DFT results

* Ni$_{7}$Pt$_{2}$ (P-62m, No. 189): DFT (PBEsol) average volume per atom 12 Å³ per atom
* CaCu2HfS4 (I222), at 3 GPa: PET-OMat-S (machine-learned potential) average volume per atom 20 Å³ per atom
* Sn$_{4}$HgSeTe$_{4}$ (I4mm, No. 107): DFT (PBEsol) average volume per atom 29 Å³ per atom
* Nb$_{6}$AlSnC$_{2}$ (Fm-3m, No. 225): DFT (r2SCAN) average volume per atom 16 Å³ per atom
* CaGa$_{4}$O$_{7}$ (C2/c, No. 15), uniaxial strain ∥ [100]: +2.4%: DFT (r2SCAN) average volume per atom 14 Å³ per atom [lab value: unstrained CaGa4O7 (C2/c): volume 13.36 Å³/atom (diffraction)]
* Mg2Y3Sn (P-3m1): DFT (r2SCAN) average volume per atom 27 Å³ per atom
* YAg$_{7}$O$_{12}$ (Im-3, No. 204): SevenNet-l3i5 (machine-learned potential) average volume per atom 13 Å³ per atom
* Hf$_{3}$ZrC$_{2}$ (Pm, No. 6), uniaxial strain ∥ [010]: +1%: DFT (r2SCAN) average volume per atom 17 Å³ per atom
* AsTe (C2/c), at 3 GPa: rev-vdW-DF2 average volume per atom 27 Å³ per atom
* BaSc$_{2}$FeO$_{6}$ (R-3, No. 148): CHGNet 0.3.0 (machine-learned potential) average volume per atom 14 Å³ per atom
* Fe$_{2}$PtAgNi$_{4}$ (P4/mmm, No. 123): DFT (PBEsol) average volume per atom 12 Å³ per atom
* Ga$_{2}$STe$_{2}$ (R-3m, No. 166): r2SCAN+rVV10 average volume per atom 24 Å³ per atom
* Cs4WO5 (I4): DFT (PBEsol) average volume per atom 23 Å³ per atom
* Zr2V2C3 (C2/m): DFT (r2SCAN) average volume per atom 12 Å³ per atom
* GaAl$_{4}$BAs$_{6}$ (P3m1, No. 156): GFN1-xTB (tight binding) average volume per atom 21 Å³ per atom
* Zr$_{2}$TiCo$_{3}$Cu$_{6}$ (Fmmm, No. 69), (001)-plane biaxial strain: -1.6%: EAM (force field) (remark: doubtful: it relaxed to a cell whose proportions differ from the given one's by over 8%) average volume per atom 13 Å³ per atom
* HfZrNb$_{2}$Ga$_{2}$ (P4/nmm, No. 129): DFT (PBEsol) average volume per atom 18 Å³ per atom
* epsilon-Ag3Sn (Pmmn): hybrid DFT (HSE06) average volume per atom 19 Å³ per atom [lab value: volume 18.49 Å³/atom (diffraction)]
* InGa6N4As3 (R3m), +1% biaxial strain in the (0001) plane: DFT (r2SCAN) average volume per atom 17 Å³ per atom
* RbCo$_{3}$O$_{6}$ (C2/m, No. 12): DFT (PBEsol) average volume per atom 13 Å³ per atom
* Co$_{8}$Ni (I4/mmm, No. 139): hybrid DFT (HSE06) average volume per atom 11 Å³ per atom
* MgCo$_{4}$Zn$_{3}$ (P4/mmm, No. 123): rVV10 average volume per atom 13 Å³ per atom
* Pt5Pd2Zn (I4/mmm), -1.2% biaxial strain in the (100) plane: DFT (PBEsol) average volume per atom 15 Å³ per atom
* ZrPd$_{8}$ (I4/mmm, No. 139): GFN1-xTB (tight binding) average volume per atom 17 Å³ per atom
* CoNb6 (I4/mmm): GFN1-xTB (tight binding) average volume per atom 17 Å³ per atom
* Cd$_{3}$Mg$_{3}$S$_{2}$Te$_{4}$ (P3m1, No. 156): DFT (PBEsol) average volume per atom 30 Å³ per atom
* MnPd$_{3}$Ni$_{12}$ (P4/mmm, No. 123): r2SCAN+rVV10 average volume per atom 11 Å³ per atom
* NaCuMnSe$_{2}$ (Cm, No. 8), (001)-plane biaxial strain: +1.6%: DFT (PBEsol) average volume per atom 20 Å³ per atom
* Pd$_{3}$Cu$_{2}$In$_{2}$ (C2/m, No. 12): DFT (PBEsol) average volume per atom 15 Å³ per atom
* IrNiSi (P4/nmm), at 3 GPa: DFT (r2SCAN) average volume per atom 12 Å³ per atom
* YPd$_{2}$P$_{2}$ (P4/nmm, No. 129): WC average volume per atom 17 Å³ per atom
* Si$_{2}$S$_{3}$Se (P-1, No. 2), P-1 atomic arrangement with 50% mixed pairs: HSE06+D3 average volume per atom 27 Å³ per atom